Simulation summary

We ran r²SCANh on CuZn2InSe4 (I-42m) and found that its volume is 23.6 Å³ per atom. We ran r²SCAN on ScPt7 (Fm-3m) and found that its volume is 15.6 Å³ per atom. We ran r²SCAN on Ni32B (Pm-3m) (spin-paired calculation) and found that its volume is 10.3 Å³ per atom. When In6SnBr8 (R-3) is calculated with r²SCAN+rVV10, the volume is 34.8 Å³ per atom. When Fe5Al3Ge2 (Cmcm) is calculated with r²SCAN, the volume is 13.7 Å³ per atom. When SrHgIn3 (I4mm) is calculated with r²SCAN+rVV10, the volume is 27.3 Å³ per atom. We ran HSE06+D3 on ordered InAs0.875P0.125 (F-43m) and found that its volume is 27.0 Å³ per atom. When NiSi (Pnma) is measured, the volume is 12.09 Å³/atom (diffraction). We ran revTPSS on MnP-type nickel monosilicide (Pnma) and found that its volume is 11.7 Å³ per atom.